{"compound": "CuSr2O4", "space_group": "I4/mmm", "system": "at 8 GPa", "method": "DFT (r2SCAN)", "cell volume per atom [Å^3/atom]": 12}
{"compound": "CoAg7", "space_group": "Fmmm", "method": "MACE-MPA-0 (machine-learned potential)", "cell volume per atom [Å^3/atom]": 17}
{"compound": "In2PAs", "space_group": "P3m1", "system": "-1.2% biaxial strain in the (0001) plane", "method": "GFN1-xTB (tight binding)", "cell volume per atom [Å^3/atom]": 27}
{"compound": "PdTiGe", "space_group": "P-6m2", "method": "SevenNet-l3i5 (machine-learned potential)", "cell volume per atom [Å^3/atom]": 16, "experimental value": "PdTiGe (P-62m): volume = 15.52 Å³/atom (293 K, diffraction)"}